Calculated properties

r²SCAN predicts that hexagonal Re3Bi2S3 (space group No. 189) (remark: doubtful: it includes the strain energy of another functional's geometry) has a ΔHf of 0.59 eV/atom.
MACE-MPA-0 (machine-learned potential) predicts that hexagonal Pd2Ni2GeSi (space group No. 187) has a ΔHf of -0.41 eV/atom.
PET-OMAD-S (machine-learned potential) gives Ge2Bi2Te5 (space group Cm) a ΔHf of -0.11 eV/atom. When Ge2Bi2Te5 (P-3m1) is measured, the formation enthalpy is -210 kJ/mol (powder, 298 K, EMF of concentration cells).
PET-OMat-S (machine-learned potential) predicts that tetragonal ordered Zr0.2Ti0.8N (space group No. 139) has a ΔHf of -1.75 eV/atom.
r²SCAN predicts that trigonal Nb3ReS4Se4 (space group No. 156) (remark: doubtful: it includes the strain energy of another functional's geometry) has a ΔHf of -0.84 eV/atom.
WC gives monoclinic Pt2Ni2GeSi3 (space group No. 6) a ΔHf of -0.54 eV/atom.
revTPSS gives tetragonal CaSrTi2O6 (space group No. 123) (remark: doubtful: it includes the strain energy of another functional's geometry) a ΔHf of -3.16 eV/atom.
GGA-PBEsol predicts that cubic ordered ZnS0.5Se0.5 (space group No. 216) has a ΔHf of -0.73 eV/atom.
GGA-PBE gives tetragonal PMnO3 (space group No. 99) (remark: not the ground state; doubtful: it includes the strain energy of another functional's geometry) a ΔHf of -0.89 eV/atom.
GGA-PBEsol gives tetragonal ordered Hf0.75Zr0.25O2 (space group No. 121) a ΔHf of -3.52 eV/atom.
GGA-PBEsol gives TaC (space group P63/mmc) a ΔHf of -0.44 eV/atom. In experiments on TaC (cubic, Fm-3m), the formation enthalpy is -0.7416 eV/atom (298 K).
PET-MAD-S 1.6 (machine-learned potential) gives rhombohedral InAlNSb (space group No. 160) a ΔHf of -0.11 eV/atom.
GGA-PBEsol predicts that rhombohedral Y2Ni2SiTe (space group No. 160) has a ΔHf of -0.85 eV/atom.
RPBE predicts that CrInF5 (space group Immm) (remark: doubtful: it includes the strain energy of another functional's geometry) has a ΔHf of -2.24 eV/atom.
r²SCAN gives monoclinic Bi2Sb2P3Br3 (space group No. 8) (remark: doubtful: it includes the strain energy of another functional's geometry) a ΔHf of 0.00 eV/atom.
SevenNet-0 (machine-learned potential) predicts that trigonal TaNb2C3 (space group No. 164) has a ΔHf of -0.57 eV/atom.
DFT-LDA gives cubic SnS2O6 (space group No. 205) a ΔHf of -1.57 eV/atom.
optB88-vdW predicts that Ge5SnN8 (space group I-4) (remark: doubtful: it includes the strain energy of another functional's geometry) has a ΔHf of 0.06 eV/atom.
PET-OMat-S (machine-learned potential) gives rhombohedral KDyS2 (space group No. 166) a ΔHf of -1.90 eV/atom.
GGA-PBEsol predicts that rhombohedral CoPdSi2Ge2 (space group No. 166) has a ΔHf of -0.34 eV/atom.
PBEsol+D3 gives trigonal Al6P5As (space group No. 156) a ΔHf of -0.54 eV/atom.
vdW-DF-cx predicts that rhombohedral InGaO3 (space group No. 155) (remark: doubtful: it includes the strain energy of another functional's geometry) has a ΔHf of -1.78 eV/atom.
RPBE predicts that trigonal In2Ga5AlP8 (space group No. 156) (remark: doubtful: it includes the strain energy of another functional's geometry) has a ΔHf of -0.34 eV/atom.
WC predicts that tetragonal InAgO (space group No. 123) has a ΔHf of -0.28 eV/atom.
SevenNet-l3i5 (machine-learned potential) predicts that hexagonal ordered W0.5Mo0.5S2 (space group No. 187) (remark: doubtful: it includes the strain energy of another functional's geometry) has a ΔHf of -0.85 eV/atom.
PBE+U predicts that hexagonal GdCo6Ni3As5 (space group No. 194) has a ΔHf of -0.30 eV/atom.
SevenNet-0+D3(BJ) (machine-learned potential) gives LuIn3O6 (space group R3) a ΔHf of -2.20 eV/atom.
PET-OMat-S (machine-learned potential) gives rhombohedral NbNi (space group No. 166) a ΔHf of 0.13 eV/atom. In experiments on Nb6.5Ni6.5 (alloy, R-3m), the formation enthalpy is -293.8 kJ/mol (calorimetry).
GGA-PBE gives Y4Al4Ge3Si (space group Amm2) (remark: doubtful: it includes the strain energy of another functional's geometry) a ΔHf of -0.66 eV/atom.
PET-MAD-S 1.6 (machine-learned potential) predicts that NbMoN2 (space group P-3m1) has a ΔHf of -0.78 eV/atom.
GGA-PBE predicts that erniggliite (Tl2As2SnS6) has a ΔHf of -0.32 eV/atom.
GGA-PBE predicts that rhombohedral Sb2FeGaO6 (space group No. 146) has a ΔHf of -1.34 eV/atom.